First-principles data

Ge2SiC in P-6m2, at 2 GPa
functional: PBE0
calculated energy gap: 0.00 eV

Al₂PAs in P4̄m2, tetragonal
functional: HSE06
calculated energy gap: 2.27 eV

AgAlSSe in R3m, rhombohedral, -3% biaxial strain in the (0001) plane
functional: PBEsol
calculated energy gap: 0.00 eV

InPS4 in I-4, +1.5% uniaxial strain along [001]
functional: PBEsol
calculated energy gap: 2.25 eV
measured: unstrained InPS4 (I-4): band gap = 3.44 eV

Ti₂P₃I₃ in Pm, monoclinic, on the lattice of Hf2P3I3
functional: MS2
calculated energy gap: 0.00 eV

Bi₃SbTe₆, two-dimensional (2D) nanosheet, -1.2% uniaxial strain along a shortest lattice vector
functional: HSE06@PBE
calculated energy gap: 1.27 eV

TiNbO₄ in I4̄m2, tetragonal, +1.5% uniaxial strain along [001]
functional: PBEsol
calculated energy gap: 0.00 eV

TaMoCN in P3m1, trigonal
functional: LDA
calculated energy gap: 0.00 eV